Simulation summary

DFT (r2SCAN) run on GdU2O6F (Aem2) finished: density = 10.08 g/cm3, decomposition energy (negative if stable) = 59 meV atom⁻¹, cohesive energy = 6.96 eV per atom
r2SCAN+D4 run on IrTeBr (C2/m) finished: density = 8.63 g/cm3, decomposition energy (negative if stable) = 39 meV atom⁻¹
DFT (r2SCAN) run on ReGe2 (rhenium germanide) (C2/m) finished: magnetic moment = 0.00 μB per atom
DFT (r2SCAN) run on KBiF4 (P21) finished: density = 5.76 g/cm3, cohesive energy = 3.88 eV per atom
DFT-PBE run on RbCuO (rubidium copper oxide) (R-3c) finished: cell volume per atom = 23.5 Å3/atom; vs measured: RbCuO (I4/m): volume 22.12 Å³/atom (diffraction)
r2SCAN+rVV10 run on Cs2AgHgCl6 (cesium silver mercury chloride) (I4/mmm) finished: E_f = -1.45 eV per atom
DFT (r2SCAN) run on Ta5Ni2Ge3 (tantalum nickel germanide) (Cmc21) finished: density = 13.34 g/cm3, decomposition energy (negative if stable) = 94 meV atom⁻¹, cohesive energy = 6.40 eV per atom, Fermi-level density of states = 0.51 per eV per atom
DFT (r2SCAN) run on Zr2CS MAX phase (P63/mmc) finished: cell volume per atom = 15.5 Å3/atom; vs measured: volume 15.12 Å³/atom (diffraction)
DFT (r2SCAN) run on double perovskite barium manganese tungstate (Fm-3m) finished: density = 7.32 g/cm3, decomposition energy (negative if stable) = -53 meV atom⁻¹, cohesive energy = 6.03 eV per atom
DFT (r2SCAN) run on Li5Pt2H10 (P4/m) finished: cell volume per atom = 9.6 Å3/atom
DFT (r2SCAN) run on MgPt5P (P4/mmm) finished: cell volume per atom = 15.2 Å3/atom
r2SCAN+D4 run on Ge2ClF7 (R3m) finished: magnetic moment = 0.00 μB per atom
r2SCAN+D4 run on phosphorus trioxide (P4O6) (P21/m) finished: theoretical Eg = 3.91 eV
DFT (r2SCAN) run on CsInTe2 (cesium indium telluride) (I-42d) finished: E_f = -0.89 eV per atom
hybrid DFT (HSE06) run on Rb2InGaH4 (C2/m) finished: theoretical Eg = 1.50 eV
hybrid DFT (HSE06) run on KBeMnF6 (potassium beryllium manganese fluoride) (C2/c) finished: max. atomic moment = 3.20 μ_B, magnetic polarization J = 0.00 T, energy by which FM order is favored over the best competing order = 0.0 meV per magnetic atom